At the G0W0+BSE level, NaLiMoO<sub>4</sub> (space group I-4, tetragonal) shows an electron–hole binding energy of the lowest direct excitonic state of 3.533 eV, a lowest bright exciton energy of 4.938 eV and a n(589 nm) with excitonic effects of 1.643. At the MACE-MPA-0 (machine-learned potential) level, Ru<sub>7</sub>Rh<sub>2</sub>Ni (space group P3m1, trigonal) shows a lowest optical phonon frequency at Γ (imaginary shown as negative) of 48.05 cm^-1. At the EAM (force field) level, TaCo<sub>5</sub> (space group P-62m, hexagonal) shows an elastic constant C<sub>44</sub> of 76.56 GPa, a Hill-averaged Poisson ratio of 0.346, a longitudinal acoustic velocity (polycrystalline average) of 5.226 km/s, a transverse elastic wave velocity in the polycrystal of 2.535 km/s and a Debye temperature from elastic constants of 371.0 K. At the DFT-HSE06 level, PbGe<sub>2</sub>Br<sub>6</sub> (space group C2/m, monoclinic) shows a calculated band-gap energy of 3.0 eV. According to HSE06+D3, sulfur dioxide (SO<sub>2</sub>) (space group Aea2, orthorhombic) (uniaxial strain ε = +1.6% along [100]) has an absorption edge at α = 10 μm⁻¹ of 5.348 eV, a spectral reflectance at 589 nm of 4.751 %, a refractive index at 589 nm of 1.558, a k (589 nm) of 0.000, a refractive index at 193 nm of 2.174 and a k (193 nm) of 0.253. As measured, SO2 (Aea2) has a refractive index of 1.48 (film, at 670 nm, 85 K, two-angle laser interferometry). At the DFT-r2SCAN level, ZrPd<sub>5</sub>Zn (space group P4/mmm, tetragonal) shows a mass density of 10.12 g/cm³, a mean distance to the closest neighbouring atom of 2.608 Å, a unit cell dimension a of 4.040 Å, a c of 6.925 Å and an average distance from the Zn site to its 8 nearest neighbors of 2.531 Å. According to DFT-HSE06, CrCo4Ga3 (space group P4/mmm) has a near-Fermi-level density of states (DOS, window half-width ≈ 0.2 eV) of 0.383 states/eV per atom, a spin polarization ratio near the Fermi energy of -44.66 % and a highest spin magnetic moment among all atomic sites of 2.604 μB. According to r²SCAN+rVV10, graphite (C) (space group P63/mmc) (+0.75% uniaxial strain along [1-100]) has a cell volume per atom of 9 Å³/atom. Experimentally, unstrained C (P63/mmc) has a volume of 8.82 Å³/atom (diffraction). At the DFT-r2SCAN level, V<sub>4</sub>Nb<sub>3</sub> (space group R-3m, rhombohedral) (at the lattice parameters of V<sub>4</sub>Mo<sub>3</sub>) shows a near-Fermi-level density of states (DOS, window half-width ≈ 0.2 eV) of 1.505 states/eV per atom. According to DFT (LDA), Ni3GeSi2 (space group Pmm2) (remark: doubtful: it includes the strain energy of another functional's geometry) has an enthalpy of formation of -0.4 eV atom⁻¹. At the DFT-HSE06 level, Ca<sub>6</sub>In<sub>2</sub>O (space group Fm-3m, cubic) shows a cell volume per atom of 28 Å³/atom. At the GAM level, SnVPt<sub>2</sub>Se<sub>8</sub> (space group P2/m, monoclinic) (remark: doubtful: it includes the strain energy of another functional's geometry) shows an enthalpy of formation of -0.1 eV atom⁻¹.